First-principles data

- alpha-Fe: r2SCAN+D3 a-axis lattice constant 2.855 Å; vs measured: a = 2.86 Å (α, bcc, 293 K)
- V (Im-3m, No. 229): r2SCAN+D4 a-axis lattice constant 2.976 Å; vs measured: a = 3.04 Å (bcc)
- delafossite CoPdO2 (R-3m, No. 166): r2SCAN+U a-axis lattice constant 2.829 Å, c 17.764 Å; vs measured: a = 2.831, c = 17.746 Å (delafossite 3R, hexagonal setting, powder X-ray diffraction)
- ScAu2 (I4/mmm): vdW-DF2 a-axis lattice constant 3.686 Å, c 9.074 Å; vs measured: a = 3.508, c = 8.725 Å (MoSi2 type)